Relaxed structures from a DFT study of As on Se's site in Bi2Se3 (R-3m)

They can include metastable forms and reference structures, such as a clean host or a free molecule. Learned potentials proposed many of the starting structures, and made any amorphous part.

A periodic cell (AsBi38Se56, charge +3), relaxed in r2SCAN+rVV10:
95
Lattice="-4.1447 9.5717 -9.76 -14.5063 3.5894 0 -4.1447 11.9646 9.76" pbc="T T T"
Bi -8.488 11.998 -7.95
Bi -16.597 11.918 -7.844
Bi -12.52 11.911 -7.844
Se -4.166 7.187 -6.296
Se -14.527 10.715 -6.305
Se -10.39 10.753 -6.337
Se -6.078 10.817 -6.331
Se -12.447 14.331 -6.257
Se -8.308 14.339 -6.286
Se -16.541 14.355 -6.237
As -5.431 9.858 -4.188
Se -7.771 9.74 -3.55
Se -10.367 5.939 -3.497
Se -16.578 9.537 -3.488
Se -12.429 9.537 -3.506
Se -14.488 13.127 -3.464
Se -10.314 13.173 -3.498
Se -6.3 13.382 -3.513
Se -16.619 16.758 -3.53
Se -12.471 16.751 -3.491
Se -8.305 16.788 -3.479
Se -6.208 5.93 -3.398
Bi -18.818 15.568 -2.241
Bi -8.345 4.698 -2.001
Bi -14.551 8.29 -2.01
Bi -12.35 11.972 -1.968
Bi -10.377 15.566 -1.973
Bi -12.456 19.139 -1.965
Bi -8.309 19.162 -1.951
Bi -4.096 4.707 -1.925
Bi -10.521 8.297 -1.922
Bi -16.412 11.897 -1.857
Bi -8.222 12.075 -1.869
Bi -14.542 15.548 -1.928
Bi -6.215 15.671 -1.885
Bi -16.61 19.123 -1.936
Bi -6.227 8.122 -1.62
Se -12.336 7.224 -0.117
Se -8.259 7.177 -0.057
Se -14.607 10.789 -0.135
Se -10.32 10.761 -0.081
Se -16.63 14.333 -0.068
Se -12.451 14.345 -0.056
Se -18.677 17.902 -0.07
Se -14.484 3.62 -0.004
Se -10.366 3.615 0.008
Se -2.003 3.562 0.008
Se -6.195 10.762 -0.017
Se -8.305 14.406 -0.001
Se -14.515 17.934 -0.035
Se -10.365 17.955 -0.003
Se -16.581 21.532 -0.02
Se -12.43 21.548 -0.015
Se -20.737 21.594 0.022
Se -6.186 3.564 0.051
Se -4.1 7.094 0.063
Bi -10.37 20.214 1.824
Bi -14.387 6.012 1.89
Bi -8.243 9.642 1.912
Bi -4.125 9.575 1.919
Bi -6.211 13.143 1.894
Bi -14.564 13.198 1.868
Bi -10.381 13.176 1.888
Bi -16.608 16.724 1.852
Bi -12.466 16.716 1.896
Bi -8.286 16.716 1.943
Bi -18.666 20.276 1.871
Bi -14.53 20.295 1.883
Bi -10.347 5.921 2.012
Bi -6.208 5.999 2.014
Bi -16.575 9.527 1.966
Bi -12.343 9.614 1.951
Se -14.411 8.389 3.443
Se -12.453 11.984 3.425
Se -8.299 11.983 3.445
Se -14.535 15.543 3.432
Se -6.205 15.525 3.448
Se -18.648 15.551 3.444
Se -16.581 19.104 3.419
Se -12.421 19.118 3.422
Se -10.351 8.415 3.45
Se -6.22 8.411 3.482
Se -16.561 11.956 3.453
Se -10.377 15.537 3.45
Se -18.654 17.886 6.231
Se -14.516 10.799 6.282
Se -10.384 10.756 6.262
Se -6.234 10.762 6.259
Se -16.583 14.322 6.254
Se -12.441 14.314 6.252
Se -8.284 14.326 6.269
Bi -10.353 13.109 7.802
Bi -6.219 13.126 7.818
Bi -14.504 13.152 7.839
Bi -16.613 16.667 7.786

A periodic cell (AsBi20Se29, charge +3), relaxed in r2SCAN+rVV10 with forces of up to 0.15 eV/Å left:
50
Lattice="-10.3616 3.5894 0 -4.1447 -4.7858 -9.76 -6.217 -5.9823 9.76" pbc="T T T"
Bi -8.436 -2.355 -7.901
Bi -12.483 -2.361 -7.78
Se -6.152 -3.528 -6.595
Se -10.331 -3.546 -6.254
Se -14.51 -3.526 -6.203
Se -12.452 0.026 -6.239
As -6.063 -3.727 -4.107
Se -12.42 -4.772 -3.487
Se -16.568 -4.71 -3.472
Se -8.176 -4.736 -3.367
Se -6.194 -1.37 -3.441
Se -10.336 -1.23 -3.408
Bi -18.697 -5.921 -2.009
Bi -14.534 -5.939 -1.991
Bi -10.507 -6.076 -1.9
Bi -12.409 -2.419 -1.895
Bi -10.359 1.234 -1.941
Bi -6.116 -5.993 -1.742
Bi -4.109 -2.419 -1.741
Bi -8.373 -2.31 -1.686
Se -16.585 -7.197 -0.062
Se -12.352 -7.131 -0.053
Se -10.509 -3.526 -0.085
Se -8.197 -7.124 -0.002
Se -14.482 -3.635 0.038
Se -12.412 -0.041 0.047
Se -4.144 -0.012 -0.005
Se -6.206 -3.592 0.098
Se -8.277 0.023 0.05
Bi -10.189 -8.298 1.755
Bi -2.034 -1.305 1.837
Bi -16.549 -4.741 2.042
Bi -14.47 -1.187 2.007
Bi -6.196 -1.195 1.992
Bi -12.444 -4.798 2.051
Bi -8.261 -4.759 2.05
Bi -10.347 -1.179 2.066
Se -14.509 -6.006 3.544
Se -10.342 -6.016 3.501
Se -4.082 -2.371 3.506
Se -6.232 -5.96 3.573
Se -12.411 -2.384 3.573
Se -8.26 -2.358 3.572
Se -6.268 -3.598 6.232
Se -8.343 -7.246 6.316
Se -14.513 -3.557 6.272
Se -10.402 -3.61 6.282
Bi -8.332 -4.829 7.799
Bi -12.462 -4.624 7.918
Se -16.537 -2.387 9.733

A periodic cell (AsBi20Se29, charge +5), relaxed in r2SCAN+rVV10:
50
Lattice="-10.3616 3.5894 0 -4.1447 -4.7858 -9.76 -6.217 -5.9823 9.76" pbc="T T T"
Bi -8.603 -2.309 -7.836
Bi -12.57 -2.346 -7.71
Se -6.147 -3.445 -6.435
Se -10.397 -3.58 -6.231
Se -12.417 -0.052 -6.159
Se -14.799 -3.209 -5.965
As -5.272 -4.759 -4.628
Se -7.511 -4.935 -3.77
Se -6.166 -1.105 -3.504
Se -16.527 -4.847 -3.373
Se -12.424 -4.812 -3.38
Se -10.34 -1.269 -3.418
Bi -18.718 -6.039 -2.011
Bi -10.468 -6.146 -1.866
Bi -14.507 -6.03 -1.883
Bi -8.133 -2.302 -1.933
Bi -4.141 -2.251 -1.896
Bi -10.353 1.189 -1.933
Bi -12.262 -2.462 -1.795
Bi -6.156 -6.194 -1.593
Se -4.17 -0.098 -0.151
Se -8.274 -0.116 -0.129
Se -20.682 -7.172 0.01
Se -12.243 -7.184 -0.046
Se -8.162 -7.149 -0.036
Se -6.196 -3.604 0.032
Se -12.411 0.02 0.046
Se -10.422 -3.42 0.052
Se -16.69 -7.197 0.173
Se -14.42 -3.706 0.18
Bi -2.165 -1.256 1.736
Bi -6.27 -1.244 1.938
Bi -10.173 -8.346 1.953
Bi -10.417 -1.273 1.97
Bi -14.484 -1.205 1.975
Bi -12.387 -4.844 2.078
Bi -8.179 -4.783 2.066
Bi -16.504 -4.749 2.052
Se -4.142 -2.36 3.433
Se -12.395 -2.416 3.545
Se -8.301 -2.37 3.524
Se -14.526 -6.051 3.569
Se -10.248 -6.008 3.553
Se -6.176 -5.935 3.597
Se -14.541 -3.601 6.2
Se -6.211 -3.569 6.226
Se -8.303 -7.202 6.26
Se -10.338 -3.572 6.255
Bi -8.303 -4.815 7.753
Bi -12.48 -4.705 7.756

A periodic cell (AsBi38Se56, charge +5), relaxed in r2SCAN+rVV10:
95
Lattice="-4.1447 9.5717 -9.76 -14.5063 3.5894 0 -4.1447 11.9646 9.76" pbc="T T T"
Bi -8.589 12.067 -8.021
Bi -16.585 12.048 -7.876
Bi -12.515 11.944 -7.799
Se -6.234 11.061 -6.494
Se -14.575 10.734 -6.267
Se -10.401 10.78 -6.322
Se -16.544 14.418 -6.284
Se -8.336 14.364 -6.304
Se -12.465 14.366 -6.243
Se -4.523 7.922 -5.683
As -5.328 9.844 -4.622
Se -7.746 9.509 -3.755
Se -10.431 5.947 -3.536
Se -16.629 9.557 -3.502
Se -12.468 9.578 -3.544
Se -14.474 13.154 -3.472
Se -10.282 13.187 -3.514
Se -6.138 13.274 -3.48
Se -16.556 16.817 -3.469
Se -12.435 16.765 -3.5
Se -8.311 16.788 -3.504
Se -6.298 5.866 -3.421
Bi -8.094 11.857 -2.116
Bi -8.384 4.726 -2.046
Bi -14.564 8.333 -2.031
Bi -10.527 8.328 -2.002
Bi -12.329 11.983 -1.976
Bi -10.36 15.543 -1.998
Bi -6.23 15.675 -1.952
Bi -12.439 19.141 -1.966
Bi -8.313 19.168 -1.952
Bi -4.128 4.733 -1.932
Bi -16.414 11.93 -1.895
Bi -14.476 15.57 -1.921
Bi -16.532 19.209 -1.944
Bi -18.561 15.762 -1.845
Bi -6.238 8.143 -1.623
Se -12.325 7.255 -0.175
Se -14.628 10.818 -0.164
Se -8.277 7.215 -0.104
Se -6.204 10.742 -0.061
Se -10.295 10.779 -0.103
Se -18.648 17.867 -0.099
Se -0.014 0.011 0
Se -6.331 3.626 0.018
Se -2.038 3.588 -0.015
Se -4.112 7.104 0.045
Se -12.43 14.339 -0.041
Se -16.577 14.358 -0.022
Se -14.526 17.949 -0.017
Se -20.757 21.561 0.001
Se -16.622 21.563 -0.004
Se -12.456 21.564 0.014
Se -10.537 3.553 0.139
Se -8.278 14.447 0.06
Se -10.361 18.003 0.062
Bi -14.415 6.069 1.783
Bi -8.324 16.533 1.842
Bi -10.54 20.316 1.766
Bi -4.112 9.547 1.94
Bi -12.345 9.609 1.896
Bi -8.255 9.638 1.909
Bi -10.409 13.109 1.875
Bi -14.533 13.181 1.912
Bi -16.57 16.72 1.933
Bi -12.474 16.71 1.884
Bi -14.61 20.305 1.897
Bi -10.341 5.986 2.006
Bi -6.228 6.032 2.015
Bi -16.592 9.539 1.954
Bi -6.196 13.08 1.958
Bi -18.698 20.378 1.953
Se -14.412 8.392 3.391
Se -12.445 11.95 3.443
Se -10.382 15.482 3.416
Se -6.226 15.477 3.44
Se -12.497 19.124 3.392
Se -10.368 8.441 3.452
Se -6.221 8.43 3.492
Se -16.563 11.958 3.47
Se -8.298 11.962 3.461
Se -18.631 15.516 3.481
Se -14.515 15.531 3.473
Se -16.628 19.131 3.463
Se -10.348 10.796 6.25
Se -16.61 14.328 6.245
Se -12.472 14.318 6.243
Se -18.697 17.904 6.213
Se -14.511 10.808 6.268
Se -6.246 10.772 6.26
Se -8.313 14.339 6.275
Bi -14.558 13.127 7.835
Bi -6.24 13.147 7.796
Bi -10.409 13.164 7.777
Bi -16.67 16.693 7.753

A periodic cell (AsBi20Se29, charge +5), relaxed in r2SCAN+rVV10 with forces of up to 0.11 eV/Å left:
50
Lattice="-10.3616 3.5894 0 -4.1447 -4.7858 -9.76 -6.217 -5.9823 9.76" pbc="T T T"
Bi -12.446 -2.411 -7.919
Bi -8.299 -2.322 -7.855
Se -14.489 -3.556 -6.291
Se -10.358 -3.563 -6.333
Se -6.148 -3.584 -6.271
Se -12.461 -0.02 -6.309
Se -12.396 -4.902 -3.663
Se -16.703 -4.947 -3.63
Se -8.394 -4.799 -3.603
Se -10.15 -1.257 -3.6
Se -6.235 -1.021 -3.624
Bi -6.576 -6.233 -2.183
Bi -12.051 -2.626 -2.186
Bi -4.131 -1.954 -2.145
Bi -18.759 -6.082 -1.978
Bi -10.423 -6.08 -2.017
Bi -14.544 -5.981 -2.029
Bi -8.142 -2.377 -2.009
Bi -10.368 1.176 -1.977
As -14.5 -1.209 -1.05
Se -8.234 -7.134 -0.166
Se -10.398 -3.551 -0.195
Se -4.153 -0.043 -0.156
Se -12.453 -7.141 -0.065
Se -8.306 -0.03 -0.079
Se -10.407 3.536 -0.062
Se -16.533 -7.123 -0.022
Se -6.043 -3.692 0.019
Se -14.513 -3.412 -0.003
Se -12.595 -0.084 0
Bi -10.406 -8.437 1.87
Bi -12.393 -4.773 1.911
Bi -8.236 -4.851 1.986
Bi -16.624 -4.817 1.959
Bi -10.333 -1.201 1.958
Bi -6.186 -1.152 1.952
Bi -2.066 -1.185 1.965
Bi -14.479 -1.189 2.368
Se -14.508 -5.969 3.45
Se -10.364 -5.99 3.415
Se -8.273 -2.386 3.445
Se -6.308 -6.023 3.61
Se -12.332 -2.459 3.589
Se -4.13 -2.267 3.593
Se -8.256 -7.066 6.155
Se -14.601 -3.636 6.215
Se -6.207 -3.63 6.172
Se -10.376 -3.539 6.235
Bi -12.487 -4.67 7.815
Bi -8.274 -4.677 7.767

A periodic cell (AsBi38Se56, charge +4, atomic moments summing to 0.6 μB), relaxed in r2SCAN+rVV10 with forces of up to 0.11 eV/Å left:
95
Lattice="-4.1447 9.5717 -9.76 -14.5063 3.5894 0 -4.1447 11.9646 9.76" pbc="T T T"
Bi -16.472 12.012 -8.075
Bi -12.431 11.897 -7.825
Bi -8.34 11.949 -7.818
Se -4.101 7.22 -6.49
Se -14.523 10.715 -6.34
Se -10.38 10.741 -6.283
Se -6.246 10.745 -6.299
Se -16.595 14.298 -6.286
Se -12.496 14.319 -6.264
Se -8.319 14.329 -6.235
As -4.157 7.479 -4.129
Se -10.378 5.942 -3.534
Se -12.438 9.546 -3.482
Se -16.78 9.706 -3.53
Se -10.347 13.144 -3.483
Se -6.219 13.155 -3.471
Se -12.446 16.73 -3.477
Se -8.322 16.729 -3.513
Se -6.181 6.004 -3.405
Se -8.237 9.559 -3.446
Se -14.506 13.147 -3.416
Se -16.587 16.763 -3.45
Bi -8.386 4.67 -2.002
Bi -10.373 8.358 -2.007
Bi -6.243 15.57 -1.998
Bi -8.303 19.118 -1.962
Bi -14.373 8.25 -1.858
Bi -8.289 11.922 -1.937
Bi -12.372 11.958 -1.928
Bi -10.365 15.543 -1.937
Bi -14.48 15.568 -1.892
Bi -18.634 15.695 -1.885
Bi -12.424 19.11 -1.939
Bi -16.541 19.163 -1.945
Bi -4.195 4.649 -1.738
Bi -16.428 12.017 -1.75
Bi -6.389 8.312 -1.643
Se -10.334 3.59 -0.059
Se -8.286 7.148 -0.056
Se -12.499 7.182 -0.126
Se -14.602 10.777 -0.066
Se -18.67 17.778 -0.118
Se -6.242 3.566 -0.016
Se -2.064 3.567 -0.005
Se -10.377 10.715 -0.023
Se -6.246 10.737 0.043
Se -16.584 14.344 0.038
Se -12.443 14.325 -0.007
Se -8.284 14.338 0.02
Se -14.519 17.932 0.002
Se -10.359 17.928 -0.012
Se -20.725 21.498 -0.036
Se -16.594 21.518 -0.012
Se -12.461 21.537 -0.003
Se -4.175 7.133 0.074
Bi -8.321 16.541 1.824
Bi -10.526 20.38 1.796
Bi -14.562 5.927 1.942
Bi -10.405 13.092 1.894
Bi -12.438 16.724 1.898
Bi -18.671 20.336 1.932
Bi -14.559 20.294 1.908
Bi -10.384 5.917 2.035
Bi -6.198 5.965 1.988
Bi -16.623 9.538 1.981
Bi -12.444 9.531 1.97
Bi -4.154 9.538 1.987
Bi -8.295 9.58 1.957
Bi -6.223 13.086 1.984
Bi -14.526 13.158 1.96
Bi -16.567 16.713 1.97
Se -10.365 15.483 3.431
Se -12.449 19.136 3.431
Se -14.515 8.329 3.472
Se -10.415 8.342 3.485
Se -6.248 8.351 3.509
Se -16.576 11.935 3.504
Se -12.448 11.907 3.471
Se -8.314 11.928 3.492
Se -18.639 15.526 3.513
Se -14.494 15.536 3.484
Se -6.216 15.507 3.451
Se -16.604 19.125 3.471
Se -14.508 10.727 6.245
Se -16.589 14.285 6.226
Se -12.465 14.282 6.224
Se -10.358 10.735 6.252
Se -6.235 10.735 6.263
Se -8.309 14.343 6.311
Se -18.651 17.912 6.256
Bi -16.596 16.669 7.736
Bi -14.537 13.081 7.786
Bi -10.403 13.123 7.777
Bi -6.221 13.122 7.793
Se -18.645 15.539 9.721

A periodic cell (AsBi38Se56, charge +4, atomic moments summing to 0.6 μB), relaxed in r2SCAN+rVV10:
95
Lattice="-4.1447 9.5717 -9.76 -14.5063 3.5894 0 -4.1447 11.9646 9.76" pbc="T T T"
Bi -16.521 11.908 -8.063
Bi -8.365 11.978 -7.859
Bi -12.415 11.948 -7.835
Se -14.536 10.733 -6.33
Se -10.367 10.758 -6.285
Se -6.237 10.781 -6.304
Se -12.461 14.39 -6.317
Se -8.282 14.356 -6.272
Se -4.122 7.395 -6.157
Se -16.701 14.254 -6.167
As -18.352 12.995 -4.946
Se -10.371 5.976 -3.496
Se -16.57 9.527 -3.473
Se -12.465 9.575 -3.503
Se -14.454 13.146 -3.479
Se -10.352 13.17 -3.478
Se -6.227 13.196 -3.453
Se -12.456 16.759 -3.478
Se -8.328 16.775 -3.512
Se -6.255 5.985 -3.426
Se -8.27 9.561 -3.435
Se -16.585 16.789 -3.443
Bi -8.32 4.722 -2.006
Bi -10.464 8.377 -1.974
Bi -16.462 11.927 -2.004
Bi -10.388 15.577 -1.953
Bi -6.245 15.599 -2.029
Bi -8.313 19.167 -1.964
Bi -4.145 4.783 -1.906
Bi -14.498 8.339 -1.949
Bi -8.292 11.923 -1.947
Bi -12.379 11.98 -1.922
Bi -14.494 15.571 -1.895
Bi -12.423 19.138 -1.933
Bi -16.525 19.205 -1.938
Bi -18.606 15.73 -1.829
Bi -6.373 8.278 -1.74
Se -14.652 10.833 -0.146
Se -18.677 17.832 -0.105
Se -10.391 3.607 0.042
Se -6.239 3.595 0.015
Se -2.067 3.574 0.019
Se -12.423 7.165 -0.021
Se -8.307 7.173 -0.01
Se -4.175 7.177 -0.003
Se -6.248 10.737 0.013
Se -10.356 10.754 -0.008
Se -16.597 14.349 -0.024
Se -12.435 14.349 -0.014
Se -14.518 17.944 -0.015
Se -10.359 17.959 0.014
Se -16.597 21.545 -0.001
Se -12.428 21.541 0.024
Se -20.747 21.555 0.018
Se -8.29 14.422 0.07
Bi -14.606 6.017 1.846
Bi -8.32 16.541 1.828
Bi -10.475 20.365 1.84
Bi -10.259 6.021 1.865
Bi -12.439 9.539 1.914
Bi -16.609 9.587 1.932
Bi -4.137 9.561 1.942
Bi -10.442 13.111 1.929
Bi -14.542 13.174 1.912
Bi -16.564 16.708 1.934
Bi -12.446 16.746 1.9
Bi -14.549 20.323 1.923
Bi -6.147 5.999 1.965
Bi -8.261 9.64 1.973
Bi -6.21 13.098 1.991
Bi -18.645 20.351 1.973
Se -14.521 8.371 3.429
Se -10.403 8.355 3.433
Se -10.371 15.518 3.444
Se -12.443 19.151 3.442
Se -6.214 8.389 3.493
Se -12.482 11.928 3.456
Se -16.575 11.966 3.476
Se -8.312 11.973 3.51
Se -18.63 15.529 3.498
Se -14.505 15.539 3.465
Se -6.228 15.509 3.453
Se -16.592 19.124 3.475
Se -12.433 14.33 6.25
Se -14.504 10.791 6.258
Se -10.348 10.787 6.276
Se -6.237 10.775 6.266
Se -16.591 14.346 6.26
Se -8.298 14.37 6.295
Se -18.669 17.932 6.251
Bi -14.519 13.142 7.795
Bi -10.358 13.175 7.826
Bi -6.219 13.157 7.801
Bi -16.614 16.736 7.782
Se -18.646 15.554 9.748

A periodic cell (AsBi20Se29, charge +4, atomic moments summing to 0.6 μB), relaxed in r2SCAN+rVV10:
50
Lattice="-10.3616 3.5894 0 -4.1447 -4.7858 -9.76 -6.217 -5.9823 9.76" pbc="T T T"
Bi -12.482 -2.579 -7.927
Bi -8.411 -2.334 -7.741
Se -12.523 -0.044 -6.391
Se -14.524 -3.611 -6.235
Se -10.414 -3.576 -6.229
Se -6.217 -3.549 -6.248
As -13.396 0.038 -4.198
Se -16.681 -4.797 -3.503
Se -12.498 -4.762 -3.503
Se -8.318 -4.811 -3.526
Se -10.311 -1.258 -3.454
Se -6.197 -1.188 -3.417
Bi -18.752 -6.036 -1.954
Bi -10.44 -5.984 -2.048
Bi -14.617 -5.937 -1.968
Bi -8.236 -2.445 -1.951
Bi -6.388 -6.068 -1.911
Bi -12.298 -2.416 -1.901
Bi -10.322 1.135 -1.842
Bi -4.306 -2.231 -1.569
Se -12.492 -7.244 -0.082
Se -8.205 -7.082 -0.131
Se -10.51 -3.569 -0.121
Se -16.616 -7.171 0.047
Se -8.302 -0.04 0.025
Se -4.187 -0.023 0.007
Se -0.047 -0.015 -0.015
Se -14.566 -3.588 0.066
Se -6.242 -3.588 0.062
Se -12.445 -0.007 0.055
Bi -16.431 -4.667 1.848
Bi -10.546 -8.378 1.87
Bi -8.287 -4.792 2.046
Bi -12.445 -4.729 2.005
Bi -14.492 -1.154 1.987
Bi -10.399 -1.208 2.002
Bi -2.067 -1.227 1.982
Bi -6.247 -1.243 2.065
Se -10.398 -6.004 3.487
Se -14.532 -5.949 3.522
Se -6.231 -5.943 3.523
Se -12.457 -2.407 3.56
Se -8.324 -2.411 3.565
Se -4.137 -2.378 3.558
Se -8.335 -7.434 6.214
Se -6.292 -3.638 6.245
Se -14.574 -3.624 6.261
Se -10.403 -3.547 6.274
Bi -12.487 -4.704 7.805
Bi -8.353 -4.623 7.889

A periodic cell (AsBi38Se56, charge +4, atomic moments summing to 0.6 μB), relaxed in r2SCAN+rVV10:
95
Lattice="-4.1447 9.5717 -9.76 -14.5063 3.5894 0 -4.1447 11.9646 9.76" pbc="T T T"
Bi -16.638 11.754 -8.006
Bi -8.333 11.946 -7.871
Bi -12.426 12.025 -7.857
Se -16.587 14.343 -6.471
Se -4.14 7.167 -6.332
Se -14.507 10.745 -6.339
Se -10.375 10.768 -6.323
Se -6.204 10.791 -6.337
Se -12.423 14.379 -6.339
Se -8.262 14.358 -6.295
As -17.4 14.441 -4.249
Se -10.369 5.97 -3.523
Se -6.248 6.002 -3.485
Se -16.562 9.59 -3.485
Se -12.436 9.578 -3.538
Se -8.279 9.557 -3.486
Se -10.329 13.174 -3.515
Se -16.558 16.532 -3.545
Se -12.417 16.749 -3.464
Se -8.306 16.774 -3.529
Se -14.392 13.125 -3.448
Se -6.185 13.181 -3.434
Bi -8.337 4.72 -1.992
Bi -4.148 4.833 -1.957
Bi -14.485 8.343 -2.003
Bi -10.423 8.373 -2.013
Bi -6.263 15.586 -2.018
Bi -8.304 19.169 -1.972
Bi -6.38 8.28 -1.89
Bi -16.396 11.937 -1.905
Bi -12.31 11.95 -1.942
Bi -8.301 11.979 -1.94
Bi -14.381 15.525 -1.853
Bi -10.323 15.567 -1.936
Bi -12.419 19.15 -1.921
Bi -16.538 19.361 -1.877
Bi -18.776 15.7 -1.602
Se -8.227 7.232 -0.077
Se -14.593 10.835 -0.133
Se -18.648 17.913 -0.052
Se -16.585 21.47 -0.094
Se -10.355 3.637 -0.012
Se -6.22 3.599 -0.023
Se -2.087 3.612 -0.037
Se -12.41 7.191 -0.049
Se -4.145 7.196 -0.008
Se -10.314 10.744 -0.016
Se -6.221 10.786 0.007
Se -12.405 14.342 -0.024
Se -16.574 14.368 0.005
Se -8.267 14.352 -0.015
Se -14.517 17.936 -0.033
Se -10.354 17.945 -0.019
Se -20.712 21.512 -0.008
Se -12.435 21.553 -0.021
Bi -14.662 6.055 1.767
Bi -10.236 6.054 1.827
Bi -6.101 6.006 1.906
Bi -16.603 9.597 1.914
Bi -12.406 9.552 1.906
Bi -4.12 9.582 1.949
Bi -10.371 13.145 1.901
Bi -14.514 13.185 1.937
Bi -8.335 16.695 1.905
Bi -12.428 16.762 1.896
Bi -14.486 20.324 1.911
Bi -10.37 20.343 1.883
Bi -8.264 9.633 1.977
Bi -6.235 13.164 1.991
Bi -16.54 16.719 1.963
Bi -18.639 20.335 2.017
Se -14.5 8.38 3.407
Se -10.357 8.411 3.436
Se -12.431 11.945 3.428
Se -12.42 19.147 3.444
Se -6.203 8.371 3.476
Se -16.56 11.971 3.473
Se -8.297 11.978 3.509
Se -14.477 15.548 3.477
Se -10.379 15.534 3.451
Se -18.638 15.558 3.487
Se -6.22 15.56 3.49
Se -16.546 19.137 3.479
Se -12.432 14.349 6.238
Se -16.6 14.371 6.24
Se -18.658 17.932 6.234
Se -14.501 10.822 6.274
Se -10.351 10.81 6.286
Se -6.227 10.767 6.259
Se -8.274 14.398 6.258
Bi -14.531 13.208 7.77
Bi -10.303 13.221 7.806
Bi -6.213 13.157 7.79
Bi -16.588 16.757 7.788
Se -18.641 15.557 9.723

A periodic cell (AsBi20Se29, charge +5), relaxed in HSE06 with forces of up to 0.12 eV/Å left:
50
Lattice="-10.3616 3.5894 0 -4.1447 -4.7858 -9.76 -6.217 -5.9823 9.76" pbc="T T T"
Bi -12.417 -2.473 -7.984
Bi -8.484 -2.268 -7.85
Se -10.407 -3.576 -6.327
Se -5.971 -3.623 -6.151
Se -14.533 -3.415 -6.205
Se -12.599 -0.158 -6.143
As -14.468 -1.218 -5.112
Se -6.203 -1.162 -3.455
Se -16.586 -4.806 -3.422
Se -12.407 -4.752 -3.397
Se -8.293 -4.818 -3.404
Se -10.367 -1.252 -3.366
Bi -10.385 -6.06 -1.96
Bi -18.734 -6.015 -2.016
Bi -14.528 -5.963 -1.94
Bi -8.176 -2.395 -1.901
Bi -10.384 1.245 -1.898
Bi -6.363 -6.047 -1.811
Bi -12.234 -2.444 -1.813
Bi -4.152 -2.214 -1.831
Se -8.163 -7.148 -0.076
Se -4.152 -0.115 -0.093
Se -10.348 -10.741 -0.023
Se -6.226 -3.602 0.033
Se -10.459 -3.507 0.013
Se -8.319 -0.004 0.049
Se -16.533 -7.189 0.135
Se -12.401 -7.196 0.097
Se -12.425 0.039 0.103
Se -14.571 -3.646 0.17
Bi -2.123 -1.256 1.8
Bi -10.399 -8.31 1.864
Bi -16.401 -4.639 1.915
Bi -10.371 -1.356 1.882
Bi -8.175 -4.798 2.049
Bi -14.455 -1.156 2.009
Bi -6.248 -1.244 1.975
Bi -12.419 -4.818 2.065
Se -14.542 -6.006 3.53
Se -10.323 -6.009 3.493
Se -12.406 -2.386 3.518
Se -8.302 -2.414 3.499
Se -4.099 -2.344 3.478
Se -6.177 -5.942 3.56
Se -6.216 -3.59 6.236
Se -8.315 -7.141 6.331
Se -14.555 -3.616 6.25
Se -10.387 -3.554 6.306
Bi -8.299 -4.753 7.809
Bi -12.488 -4.738 7.76

A periodic cell (AsBi20Se29, charge +4, net moment 1 μB), relaxed in HSE06 with forces of up to 0.15 eV/Å left:
50
Lattice="-10.3616 3.5894 0 -4.1447 -4.7858 -9.76 -6.217 -5.9823 9.76" pbc="T T T"
Bi -8.499 -2.277 -7.888
Bi -12.507 -2.496 -7.832
Se -10.398 -3.588 -6.329
Se -14.567 -3.586 -6.234
Se -5.996 -3.56 -6.16
Se -12.665 -0.178 -6.013
As -4.21 -4.531 -4.874
Se -6.227 -1.151 -3.468
Se -16.573 -4.83 -3.427
Se -12.424 -4.791 -3.409
Se -8.281 -4.825 -3.419
Se -10.347 -1.267 -3.388
Bi -18.739 -6.018 -2.01
Bi -4.14 -2.262 -1.982
Bi -14.544 -5.996 -1.942
Bi -10.382 -6.037 -1.94
Bi -8.197 -2.396 -1.882
Bi -10.367 1.231 -1.885
Bi -6.377 -6.054 -1.835
Bi -12.206 -2.472 -1.84
Se -8.159 -7.131 -0.091
Se -10.463 -3.564 -0.07
Se -4.146 -0.155 -0.143
Se -6.206 -3.605 0.005
Se -8.304 0.011 0.024
Se -16.552 -7.202 0.145
Se -12.36 -7.22 0.115
Se -12.424 0.037 0.072
Se -14.584 -3.654 0.177
Bi -2.071 -1.3 1.833
Bi -10.394 -8.292 1.895
Bi -16.412 -4.633 1.915
Bi -6.221 -1.232 1.927
Bi -12.395 -4.8 2.013
Bi -8.166 -4.75 2
Bi -10.364 -1.234 1.98
Bi -14.438 -1.14 1.981
Se -14.527 -5.998 3.48
Se -10.302 -5.98 3.468
Se -6.18 -5.905 3.519
Se -12.414 -2.38 3.514
Se -8.251 -2.388 3.492
Se -4.104 -2.346 3.467
Se -8.285 -7.128 6.304
Se -14.551 -3.62 6.273
Se -10.381 -3.568 6.319
Se -6.213 -3.613 6.26
Bi -12.472 -4.765 7.814
Bi -8.299 -4.779 7.837
Se -16.56 -2.388 9.74

A periodic cell (AsBi20Se29, charge +3), relaxed in HSE06 with forces of up to 0.12 eV/Å left:
50
Lattice="-10.3616 3.5894 0 -4.1447 -4.7858 -9.76 -6.217 -5.9823 9.76" pbc="T T T"
Se -14.485 -1.188 -9.735
Bi -8.473 -2.369 -7.947
Bi -12.525 -2.487 -7.749
Se -14.555 -3.653 -6.254
Se -10.38 -3.589 -6.304
Se -5.998 -3.553 -6.116
Se -12.712 -0.151 -5.946
As -4.232 -4.341 -4.635
Se -6.274 -1.094 -3.514
Se -16.578 -4.832 -3.383
Se -12.418 -4.794 -3.39
Se -8.274 -4.826 -3.402
Se -10.36 -1.258 -3.362
Bi -4.139 -2.381 -2.397
Bi -18.732 -6.03 -1.96
Bi -10.385 -6.052 -1.928
Bi -14.53 -5.994 -1.898
Bi -8.19 -2.397 -1.861
Bi -6.381 -6.062 -1.793
Bi -12.214 -2.472 -1.802
Bi -10.362 1.229 -1.845
Se -8.176 -7.123 -0.056
Se -10.443 -3.565 -0.079
Se -6.206 -3.588 0.006
Se -8.292 0.038 0.017
Se -4.144 0.013 0.009
Se -12.44 0.052 0.047
Se -12.356 -7.196 0.125
Se -16.538 -7.186 0.166
Se -14.607 -3.649 0.208
Bi -10.395 -8.282 1.948
Bi -2.063 -1.274 1.877
Bi -6.197 -1.204 1.926
Bi -8.139 -4.715 1.993
Bi -16.393 -4.643 2.005
Bi -10.381 -1.199 1.952
Bi -14.429 -1.107 1.961
Bi -12.413 -4.795 2.066
Se -10.306 -5.965 3.498
Se -14.499 -5.948 3.515
Se -6.155 -5.86 3.529
Se -8.253 -2.361 3.486
Se -12.419 -2.342 3.517
Se -4.108 -2.334 3.486
Se -8.237 -7.071 6.256
Se -14.527 -3.614 6.333
Se -6.213 -3.634 6.308
Se -10.363 -3.567 6.359
Bi -12.434 -4.762 7.898
Bi -8.322 -4.784 7.919
